Calculated properties

Y3C (Immm, No. 71); rev-vdW-DF2; cell volume per atom 25.0 Å³ per atom
Hf3GaC (Cmcm); DFT-r2SCAN; cell volume per atom 16.9 Å³ per atom
ZnAlAsS (Pmn21); r2SCAN+rVV10; cell volume per atom 21.0 Å³ per atom
CsCuO (I4/mmm); DFT-r2SCAN; cell volume per atom 24.5 Å³ per atom; vs experiment: CsCuO (Ama2): volume 25.60 Å³/atom (diffraction)
Ga2Mg2SrN4 (C2/m, No. 12); DFT-HSE06; cell volume per atom 12.9 Å³ per atom
rock-salt HfB (Fm-3m), no spin; DFT-r2SCAN; cell volume per atom 14.1 Å³ per atom
Sc7Pt2Te2 (Imm2); r2SCAN+rVV10; cell volume per atom 22.2 Å³ per atom
Ta2LaO6 (C2/m, No. 12); DFT-r2SCAN; cell volume per atom 14.2 Å³ per atom
InSmS3 (Pnma, No. 62); DFT-HSE06; cell volume per atom 20.9 Å³ per atom
SnZr15O32 (Im-3m, No. 229), spin polarization neglected; DFT-r2SCAN; cell volume per atom 11.0 Å³ per atom
Pb4PdLi (I4/mcm, No. 140); r2SCAN+rVV10; cell volume per atom 24.3 Å³ per atom
As2TeSe2 (P21/c, No. 14); r2SCAN+rVV10; cell volume per atom 27.6 Å³ per atom
PbGe7 (P-43m); DFT (LDA); cell volume per atom 24.2 Å³ per atom
Cd5Te4S (I-4); r2SCAN+rVV10; cell volume per atom 32.4 Å³ per atom
SnTe8Se7O32 (P1, No. 1); r2SCANh; cell volume per atom 16.0 Å³ per atom
ZnTlPO4 (P21, No. 4); DFT-HSE06; cell volume per atom 15.6 Å³ per atom